{"compound": "Mg4SeSTe2", "space_group": "Pm", "method": "LDA", "volume [A^3/atom]": 27.5}
{"compound": "corundum-type Ti2O3", "space_group": "R-3c", "lab value": "volume = 10.44 Å³/atom (diffraction)", "method": "SevenNet-l3i5 (machine-learned potential)", "volume [A^3/atom]": 10.6}
{"compound": "FeB-type titanium monosilicide", "method": "WC", "near-Fermi-level density of states (DOS, window half-width ≈ 0.2 eV) [states/eV per atom]": 0.312}
{"compound": "Cd3HgTe4", "space_group": "Cm", "method": "LDA", "remark": "doubtful: it includes the strain energy of another functional's geometry", "formation enthalpy [eV atom⁻¹]": -0.31}
{"compound": "cubic ZnMn2S4", "space_group": "Fd-3m", "method": "SevenNet-l3i5 (machine-learned potential)", "formation enthalpy [eV atom⁻¹]": -0.62}
{"compound": "orthorhombic SnSi3 (010) surface", "space_group": "Fmm2", "system": "4.8 Å thick hydrogen-passivated film", "method": "PBEsol", "ionization potential (IP) [eV]": 4.96}
{"compound": "cubic Laves phase ZrZn2", "system": "yttrium substituting for zirconium, substituted fraction x = 1/8", "method": "PBEsol", "near-Fermi-level density of states (DOS, window half-width ≈ 0.4 eV) [states/eV per atom]": 0.939}
{"compound": "thortveitite-type indium germanate (110) surface", "space_group": "C2/m", "system": "5.2-Å-thick slab", "method": "vdW-DF2", "remark": "doubtful: it includes the strain energy of another functional's geometry", "specific surface energy [J m-2]": 0.77}
{"compound": "Zr2Zn", "system": "thin film exposing the (100) face, thickness of about 8 Å, with substitution of the outermost Zn by Au", "method": "r²SCAN", "work function [eV]": 3.57}
{"compound": "H2CdO2", "space_group": "P-3m1", "system": "sheet, 3 layers", "method": "rev-vdW-DF2", "height difference Δz between the highest and lowest atoms [Å]": 13.43, "average spacing between adjacent layers [Å]": 4.629}
{"compound": "rhombohedral Ru2CoNiAl4", "space_group": "R-3m", "method": "AM05", "near-Fermi-level density of states (DOS, window half-width ≈ 0.4 eV) [states/eV per atom]": 0.264}
{"compound": "alpha-manganese sulfate", "lab value": "ordered moment = 4.8 μB (for Mn, 4.2 K, neutron powder diffraction)", "method": "PBE", "largest local spin magnetic moment μ_spin [μ_B]": 4.544}
{"compound": "Ti2CoNiSi8", "space_group": "Cmmm", "system": "neutral Si interstitial, 24-atom cell", "method": "r²SCAN", "near-Fermi-level density of states (DOS, window half-width ≈ 0.4 eV) [states/eV per atom]": 0.302}
{"compound": "trigonal InAl3N4", "space_group": "P3m1", "system": "germanium substituting for aluminum (site 1 of 3), substituted fraction x = 1/12", "method": "optB86b-vdW", "remark": "doubtful: it includes the strain energy of another functional's geometry", "substitutional energy [eV]": 3.69}
{"compound": "rhombohedral Sc3AlN4 (11-20) surface", "space_group": "R-3m", "system": "4.7-Å-thick slab", "method": "rev-vdW-DF2", "remark": "doubtful: the gap is so narrow that the bands may be crossed or inverted", "calculated minimum vertical band gap [eV]": 0.106}
{"compound": "Mn2P2As3BrCl2", "space_group": "Cm", "method": "rev-vdW-DF2", "formation enthalpy [eV atom⁻¹]": -0.28}
{"compound": "Lu2S3", "space_group": "R-3c", "system": "(0001) surface, 6.0 Å film", "method": "PET-OMat-S (machine-learned potential)", "specific surface energy [J m-2]": 0.88}
{"compound": "trigonal Sc2InN3 (10-10) surface", "space_group": "P-3m1", "system": "5.6-Å-thick slab", "method": "rev-vdW-DF2", "remark": "doubtful: it includes the strain energy of another functional's geometry", "specific surface energy [J m-2]": 2.95}
{"compound": "La2LuScO6", "space_group": "Pm", "method": "RPBE", "electron effective mass m* [m_e]": 0.70}
{"compound": "ZnGeN2", "space_group": "P3m1", "system": "(11-20) surface, 9.6 Å film", "method": "PBEsol", "ionization potential (IP) [eV]": 5.20}
{"compound": "hexagonal La2Al2I (11-20) surface", "space_group": "P63/mmc", "system": "8.7-Å-thick slab", "method": "PBEsol", "near-Fermi-level density of states (DOS, window half-width ≈ 0.2 eV) [states/eV per atom]": 0.772}
{"compound": "tetragonal ScGaAl2P4 (110) surface", "space_group": "P4/mmm", "system": "10.3-Å-thick slab", "method": "r²SCAN+rVV10", "specific surface energy [J m-2]": 0.72}
{"compound": "monoclinic hafnium oxide (010) surface", "system": "5.2-Å-thick slab", "method": "PBEsol", "specific surface energy [J m-2]": 2.69}
{"compound": "orthorhombic WMo2Si6", "space_group": "Immm", "method": "MACE-MPA-0 (machine-learned potential)", "formation enthalpy [eV atom⁻¹]": -0.46}
{"compound": "orthorhombic TlGaTeSe", "space_group": "Ama2", "system": "arsenic substituting for selenium (site 2 of 2), substituted fraction x = 1/8", "method": "PET-MAD-S 1.6 (machine-learned potential)", "substitutional energy [eV]": 1.53}
{"compound": "hexagonal YNiAl", "space_group": "P-62m", "method": "MACE-MPA-0 (machine-learned potential)", "formation enthalpy [eV atom⁻¹]": -0.61}
{"compound": "hexagonal CrNbS4", "space_group": "P-6m2", "system": "neutral sulfur monovacancy (next to 3 Cr), 24-atom supercell, elemental reference states", "method": "SevenNet-l3i5 (machine-learned potential)", "remark": "doubtful: it includes the strain energy of another functional's geometry", "E_f [eV]": 0.06}
{"compound": "orthorhombic TaNb", "space_group": "Cmme", "method": "PBE", "formation enthalpy [eV atom⁻¹]": 0.00}
{"compound": "ZrNb3C2N2", "space_group": "P3m1", "method": "PBEsol", "C33 [GPa]": 586.3, "C44 [GPa]": 112.8, "ν (Hill average)": 0.284, "longitudinal sound velocity vl (polycrystalline) [km s⁻¹]": 8.005, "polycrystalline shear wave velocity [km s⁻¹]": 4.399, "elastic Debye temperature θD [K]": 656.0}
{"compound": "beta-tin telluride (001) surface", "system": "18.9-Å-thick slab", "method": "PBEsol", "specific surface energy [J m-2]": 0.24}
{"compound": "cubic LiCa2Tl", "space_group": "Fm-3m", "system": "germanium substituting for thallium, substituted fraction x = 1/8", "method": "PBE", "remark": "doubtful: it includes the strain energy of another functional's geometry", "substitutional energy [eV]": -0.39}
{"compound": "rhombohedral Na2HCl (11-20) surface", "space_group": "R-3m", "system": "7.4-Å-thick slab", "method": "HSE06@PBE", "calculated band gap Eg [eV]": 4.27}